DFT-HSE06 gives S₂SeZn₃ in I4̄m2 ((100) biaxial strain, ε = -1%) a calculated band gap of 3.0 eV.
DFT-HSE06 gives delafossite CoO₂Pd in R3̄m ((101̄0) biaxial strain, ε = -0.8%) a calculated band gap of 0.0 eV. Measurements on unstrained CoO2Pd (R-3m) find a band gap of 0 eV (a metal, no gap).
DFT-r2SCAN gives Sc3In2GaN6 in P3m1 a unit-cell edge length a of 3.493 Å, a unit-cell parameter c of 16.19 Å, a crystallographic density Dx of 5.031 g cm⁻³ and an average nearest-neighbour interatomic distance of 2.073 Å.
DD-r2SCANH predicts that Be₆OS₅ in P31m has a calculated smallest direct gap of 5.447 eV.
rVV10 predicts that Zr2SnS5Se in P3m1 (at 2 GPa) has a volume of 23 Å³/atom.
DFT-PBEsol predicts that hafnium tantalum tungsten carbide (HfTaW₄C₄) in P2/m has a volume of 12 Å³/atom.
DFT-r2SCAN gives hafnium tantalum niobium carbide (Hf₂Ta₃NbC₆) in P3̄m1 a unit-cell edge length a of 3.194 Å, a unit-cell parameter c of 15.67 Å, a crystallographic density Dx of 12.77 g cm⁻³ and an average nearest-neighbour interatomic distance of 2.246 Å.
vdW-DF3-opt2 predicts that calcium lanthanum aluminum silicide (CaLaAl₂Si₂) in C2/m has an electronic density of states near the Fermi level (within about 0.4 eV) of 0.458 states/eV per atom.
DFT-HSE06 predicts that Br₃ClCsCu₂Tl in P1 has a calculated smallest direct gap of 3.991 eV.
PBEsol+D3(BJ) gives Ge₃O₈Si in Immm (remark: doubtful: it includes the strain energy of another functional's geometry) a formation energy from the elements of -2.0 eV atom⁻¹.
MACE-MPA-0 (machine-learned potential) gives Mg3BN3 in P4/mmm a formation energy from the elements of -0.9 eV atom⁻¹.
PET-OMAD-S+D3(BJ) (machine-learned potential) gives zinc beryllium telluride (Zn₂Be₃Te₅) in I4̄m2 (remark: without LO-TO splitting) a highest-frequency Γ mode without LO–TO splitting of 519 cm^-1.
DFT-PBEsol predicts that Mg₂PRb₂Sb in P4mm has an average electron effective mass of 0.17 m0.
GW (G₀W₀@PBE) predicts that Ga3BP3Sb in Amm2 (on the lattice of Al3BP3Sb) has a calculated smallest direct gap of 1.409 eV.
DFT-PBEsol gives Au₂CdGeS₂Se₂ in P1 a frequency of the lowest Γ-point optical mode (negative values denote imaginary frequencies) of 44.21 cm^-1.
PBEsol+DMFT predicts that Rh₂CuAl intermetallic in Fm3̄m has a largest paramagnetic-state d-shell local moment at long times of 0.104 μB, a maximum equal-time d-shell moment of 1.148 μB and a quasiparticle mass enhancement of 1.150.
DFT-r2SCAN gives mercury molybdenum oxide (HgMoO₄) in C2/c ((100) biaxial strain, ε = +1.2%) a low-frequency dielectric constant of 11.
DFT-HSE06 gives TiRu₂PtAl₂ intermetallic in Cmmm a volume of 14 Å³/atom.
DFT-r2SCAN predicts that TiMn₂Ga intermetallic in Fm3̄m ((001) biaxial strain, ε = +1.2%) (remark: doubtful; without LO-TO splitting) has a highest-frequency Γ mode without LO–TO splitting of 242 cm^-1.
r2SCAN+D3(BJ)-ATM gives rubidium cadmium fluoride (Rb₂CdF₄) in I4/mmm (+1.6% biaxial strain in (001), no Poisson relaxation) a low-frequency dielectric constant of 13.
DFT-PBEsol gives lithium selenide (LiSe₈) in C2 an electronic density of states near the Fermi level (within about 0.2 eV) of 0.227 states/eV per atom.
r2SCAN+D3(BJ) gives LuO₆SbZr in P312 a volume of 13 Å³/atom.
rVV10 gives HfS₃SeZr in Pm ([001] axis strained by +2%, remaining dimensions unchanged) (remark: without LO-TO splitting) a highest-frequency Γ mode without LO–TO splitting of 300 cm^-1.
PET-OMAD-S (machine-learned potential) predicts that BiCuOSe in P4/nmm (+1.5% biaxial strain in (001), no Poisson relaxation) has an E_strain of 4.815 meV/atom and an avg. in-plane stress (+ = tension) of 2.932 GPa.